{"compound": "wurtzite MgTe", "system": "shear strain of +1.5% between the [11-20] and [1-100] directions", "method": "HSE06+BSE", "refractive index at 589 nm with excitons": 2.742}
{"compound": "Nb2WC2", "space_group": "R3m", "method": "PBEsol", "bulk modulus [GPa]": 293}
{"compound": "TiMoS4", "space_group": "R3m", "system": "uniaxially strained by -2.4% along [1-100]", "method": "rev-vdW-DF2", "density of states within about 0.2 eV of the Fermi level [states/eV per atom]": 0.258}
{"compound": "In2AlBN4", "space_group": "I-4", "system": "+2% uniaxial strain along [110], other dimensions held", "method": "PBEsol+D3(BJ)", "energy relative to the unstrained cell [meV/atom]": 4.823, "uniaxial stress, positive in tension [GPa]": 6.775}
{"compound": "NiPt2Au9", "space_group": "C2/m", "system": "biaxially strained by -1.5% in the (001) plane", "method": "EAM (force field)", "lowest optical phonon at the zone centre (negative if imaginary) [cm⁻¹]": 34.38}
{"compound": "RbPt2Se3", "space_group": "R-3m", "system": "fixed CsPt2Se3 cell", "method": "PBEsol", "calculated smallest direct gap [eV]": 1.058}
{"compound": "Fr2LuAgI3Br3", "space_group": "Fmm2", "method": "AM05", "mean electron mass [electron masses]": 0.24}
{"compound": "CdSO4", "space_group": "I-4", "method": "PBEsol", "lowest optical phonon at the zone centre (negative if imaginary) [cm⁻¹]": 69.55}
{"compound": "Cs2Li4PSb", "space_group": "Pmm2", "method": "r2SCAN", "volume [Å³ per atom]": 28.6}
{"compound": "YLaAl4", "space_group": "F-43m", "system": "fixed YScAl4 cell", "method": "WC", "density of states within about 0.2 eV of the Fermi level [states/eV per atom]": 0.648}
{"compound": "YBr2Cl", "space_group": "P1", "system": "fixed ScBr2Cl cell", "method": "HSE06+D3(BJ)", "calculated smallest direct gap [eV]": 4.818}
{"compound": "delafossite AgAlO2", "space_group": "R-3m", "system": "biaxially strained by -0.8% in the (0001) plane", "method": "PBEsol", "lowest optical phonon at the zone centre (negative if imaginary) [cm⁻¹]": 97.03, "mean lattice thermal conductivity at 300 K [W/(m K)]": 49.33, "lattice thermal conductivity across the c axis at 300 K [W/(m K)]": 53.73, "lattice thermal conductivity along the c axis at 300 K [W/(m K)]": 40.54, "mean lattice thermal conductivity at 300 K with a single isotope of each element [W/(m K)]": 49.95}
{"compound": "K3ZnF6", "space_group": "P-1", "system": "+3% biaxial strain in the (001) plane", "method": "HSE03", "remark": "doubtful: a missing or small moment may come from starting with too little spin, or none", "calculated band gap [eV]": 0.00}
{"compound": "TiCu2Si", "space_group": "P4/mmm", "method": "vdW-DF-cx", "density of states within about 0.2 eV of the Fermi level [states/eV per atom]": 0.602, "mean Fermi velocity [10⁵ m/s]": 3.673}
{"compound": "Hg2CuTi-type Ti2CoSi", "system": "fixed Ti2CoGa cell", "method": "r2SCAN", "largest spin moment on one atom [μB]": 1.600}
{"compound": "PbSn3Te3Se", "space_group": "Amm2", "method": "PBEsol", "energy of formation [eV per atom]": -0.34}
{"compound": "TaNb3Rh4In2", "space_group": "Amm2", "method": "LDA", "remark": "doubtful: it includes the strain energy of another functional's geometry", "energy of formation [eV per atom]": -0.35}
{"compound": "Ca4Po3S", "space_group": "Pm-3m", "method": "PBEsol", "energy of formation [eV per atom]": -1.48}
{"compound": "ScAgMo2O8", "space_group": "I-4m2", "system": "external pressure of 7.5 GPa", "method": "PBEsol", "remark": "doubtful", "mean electronic relative permittivity": 5.361, "long-wavelength refractive index (mean over directions)": 2.315}
{"compound": "SnZrI5Cl", "space_group": "P1", "method": "CAM-B3LYP", "shear modulus (Hill average) [GPa]": 3.89, "Young's modulus (Hill average) [GPa]": 9.29, "Poisson's ratio (Hill average)": 0.196, "longitudinal speed of sound in a polycrystal [km/s]": 1.588, "transverse speed of sound in a polycrystal [km/s]": 0.977, "elastic Debye temperature [K]": 90.34}
{"compound": "BaBi2ZrO6", "space_group": "R-3", "system": "external pressure of 3 GPa", "method": "PBEsol", "static permittivity": 46.9}
{"compound": "Ga3BN3As", "space_group": "P3m1", "method": "PBEsol", "lowest optical phonon at the zone centre (negative if imaginary) [cm⁻¹]": 86.50}
{"compound": "In2GaF5", "space_group": "I4mm", "system": "uniaxially strained by -1% along [110]", "method": "r2SCAN+rVV10", "mean transverse strain [%]": 0.423}
{"compound": "AuAgCu2", "space_group": "P4/mmm", "method": "PET-OMAD-S (machine-learned potential)", "elastic constant C44 [GPa]": 71.33, "Poisson's ratio (Hill average)": 0.372, "longitudinal speed of sound in a polycrystal [km/s]": 3.928, "transverse speed of sound in a polycrystal [km/s]": 1.774, "elastic Debye temperature [K]": 246.6}
{"compound": "Zr3CN", "space_group": "R32", "method": "HSE12", "density of states within about 0.2 eV of the Fermi level [states/eV per atom]": 0.528}
{"compound": "VCrNbC3", "space_group": "C2", "method": "LDA", "net moment [μB per atom]": 0.06}
{"compound": "A7 Sb", "measured": "Sb (amorphous): band gap = 0.1 eV", "method": "r2SCAN+SOC", "calculated band gap [eV]": 0.00}
{"compound": "TiPt3", "space_group": "I4/mmm", "method": "RPA@r2SCAN", "energy of formation [eV per atom]": -0.84}
{"compound": "RbSi", "space_group": "P3m1", "method": "HSE06+D3(BJ)", "calculated band gap [eV]": 0.00}
{"compound": "AsPO4", "space_group": "Cmcm", "method": "PBEsol", "remark": "doubtful", "hole mass (harmonic mean over directions) [m_e]": 0.723}
{"compound": "CoCuSn4", "space_group": "P4/mmm", "method": "LAK", "density of states within about 0.2 eV of the Fermi level [states/eV per atom]": 0.431}
{"compound": "D022-Mn3Ga", "system": "uniaxially strained by -2% along [001]", "measured": "unstrained Mn3Ga (I4/mmm): ordered moment = 2 μB (powder, for Mn, neutron diffraction)", "method": "PBEsol", "density of states within about 0.2 eV of the Fermi level [states/eV per atom]": 0.886, "mean Fermi velocity [10⁵ m/s]": 2.738, "spin polarisation near the Fermi level [%]": -47.75, "largest spin moment on one atom [μB]": 2.550, "energy relative to the unstrained cell [meV/atom]": 1.609, "uniaxial stress, positive in tension [GPa]": -1.858}